First-principles data

Within DFT (LDA), the neutral Si vacancy (site 1 of 2) in tetragonal ScSi2TaO8 (I-4m2) (36-site supercell) is found to have a calculated largest energy gap near the Fermi level of 1.969 eV and a calculated energy gap between occupied and unoccupied states of 1.969 eV. monoclinic Ta2ScLuO8 (P2) was studied in hybrid DFT (HSE06), where its calculated largest energy gap near the Fermi level equals 5.820 eV and its calculated energy gap between occupied and unoccupied states equals 5.820 eV. Within DFT (r2SCAN), the neutral N vacancy (site 2 of 6) in orthorhombic InScN2 (Pmm2) (24-site supercell) is found to have a calculated largest energy gap near the Fermi level of 1.247 eV and a calculated energy gap between occupied and unoccupied states of 0.000 eV. 3C-SiC (F-43m) was studied in HSE06+D3(BJ), where its calculated largest energy gap near the Fermi level equals 2.253 eV and its calculated energy gap between occupied and unoccupied states equals 2.253 eV. As measured, it has a band gap of 2.2 eV (β (cubic, diamond-type)). Within PBE0, a C atom occupying a N lattice site in rhombohedral AlGaN2 (R-3m) (with 12.5% carbon) is found to have a calculated largest energy gap near the Fermi level of 1.877 eV, a calculated energy gap between occupied and unoccupied states of 0.000 eV, a total magnetization of the cell of 0.999 μB and a max. atomic spin moment m_s of 0.291 μB. Within PBEsol+D3(BJ), tetragonal gamma-AlLiO2 is found to have a calculated largest energy gap near the Fermi level of 4.628 eV and a calculated energy gap between occupied and unoccupied states of 4.628 eV. Within DFT (LDA), the neutral Ga vacancy in trigonal In2GaP2As (P3m1) (24-site supercell) is found to have a calculated largest energy gap near the Fermi level of 0.452 eV and a calculated energy gap between occupied and unoccupied states of 0.000 eV. MgGeO3 (C2/m) was studied in DFT (LDA), where its calculated largest energy gap near the Fermi level equals 2.444 eV and its calculated energy gap between occupied and unoccupied states equals 2.444 eV. When MgGeO3 (Pbca) is measured, the optical gap is 5.68 eV (polycrystal, 295 K, diffuse reflectance). The neutral O vacancy (site 2 of 2) in rhombohedral AlGaSc2O6 (R3) (40-site supercell) was studied in vdW-DF-C09, where its calculated largest energy gap near the Fermi level equals 2.628 eV and its calculated energy gap between occupied and unoccupied states equals 2.628 eV. Within hybrid DFT (HSE06), monoclinic Al5GaN6 (Cm) is found to have a calculated largest energy gap near the Fermi level of 4.897 eV and a calculated energy gap between occupied and unoccupied states of 4.897 eV. Within HSE06@PBE, the neutral Al vacancy in cubic AlF3 (32-site supercell) is found to have a calculated largest energy gap near the Fermi level of 8.643 eV, a calculated energy gap between occupied and unoccupied states of 0.652 eV, a total magnetization of the cell of 3 μB and a max. atomic spin moment m_s of 0.332 μB. As measured, undoped AlF3 (R-3c) has a band gap of 11.0 eV (approximate value). Within optB86b-vdW, SiGe (Cm) is found to have a calculated largest energy gap near the Fermi level of 0.561 eV and a calculated energy gap between occupied and unoccupied states of 0.561 eV. Measurements on Si0.5Ge0.5 (alloy, amorphous) find an optical gap of 1.45 eV (film, hydrogenated a-Si,Ge:H, about 50 at.% Ge, glow discharge, Tauc plot).